First-principles data

optB86b-vdW gives PbAuTe₃ (space group R3m, no. 160) (no spin) a volume of 29.1 Å³ per atom.
r²SCAN+rVV10 predicts that YPt2 (space group Fd-3m) has a volume of 18.4 Å³ per atom. Experiment gives it a volume of 18.34 Å³/atom (diffraction).
r²SCAN+D4 predicts that LuO(OH)·H2O (space group P21) has a volume of 10.7 Å³ per atom.
r²SCAN+rVV10 predicts that CsSnBiAs₂ (space group P3m1, no. 156) has a volume of 32.4 Å³ per atom.